First-principles data

| Crystal | Symmetry | Case | observed | Functional | Calculated E_g [eV] |
|---|---|---|---|---|---|
| CaICl (calcium chloride iodide) | P3m1 | - | - | hybrid DFT (HSE06) | 5.0 |
| KMgInSb2 (potassium magnesium indium antimonide) | I-4m2 | - | - | r2SCAN+rVV10 | 0.4 |
| SrPd2Si2 (strontium palladium silicide) | I4/mmm | - | - | DFT (r2SCAN) | 0.0 |
| SrMoTeO6 | P-421m | - | - | DFT (r2SCAN) | 3.7 |
| Ba2N (dibarium nitride) | R-3m | - | band gap = 0 eV (metallic, no gap) | rev-vdW-DF2 | 0.0 |
| BiLa2O3Br3 | C2/m | - | - | hybrid DFT (HSE06) | 4.9 |
| ZnBe2N2 (zinc beryllium nitride) | P-3m1 | - | - | hybrid DFT (HSE06) | 4.7 |
| BaCl2 (barium chloride) | Fm-3m | - | - | r2SCAN+U | 4.0 |
| Ba2Al5 intermetallic | Cmcm | - | - | DFT (PBE) | 0.0 |
| GeI4 (germanium tetraiodide) | I-43m | - | - | r2SCAN+rVV10 | 1.5 |
| TiFeAs (titanium iron arsenide) | P4/nmm | - | - | hybrid DFT (HSE06) | 0.0 |
| HfTiO4 (hafnium titanate) | Pnc2 | - | HfTiO4 (orthorhombic, Pbcn): optical gap = 3.42 eV (nanostructure, nanocrystalline sputtered film, allowed indirect transition, optical transmission) | DFT (r2SCAN) | 3.6 |
| TlInS2 | Fd-3m | - | TlInS2 (C2/c): band gap = 2.2 eV (indirect) | r2SCAN+rVV10 | 0.9 |
| KSbF4 | P4/nmm | - | - | hybrid DFT (HSE06) | 1.2 |
| ScVH4 (scandium vanadium hydride) | P4/mmm | - | - | hybrid DFT (HSE06) | 0.0 |
| PdGeTeO6 | P-31c | - | - | hybrid DFT (HSE06) | 3.4 |
| K2PdBr5 (potassium palladium bromide) | P4/mmm | - | - | TASK | 0.1 |
| Li6Zn5O8 | P1 | - | - | DFT (r2SCAN) | 2.5 |
| MgCdRe3N6 | R3 | - | - | DFT (r2SCAN) | 0.0 |
| ScNiGa intermetallic | Imm2 | no spin | - | DFT (PBE) | 0.0 |
| LiNbO3-type lithium tantalate | - | - | band gap = 4.53 eV (powder, diffuse reflectance) | hybrid DFT (HSE06) | 5.4 |
| CuSrIO6 | P312 | - | - | r2SCAN+rVV10 | 1.4 |
| Rb2BaSnTe4 (rubidium barium tin telluride) | I-42m | - | - | hybrid DFT (HSE06) | 1.8 |
| NbPtSn intermetallic | F-43m | - | - | DFT (PBE) | 0.0 |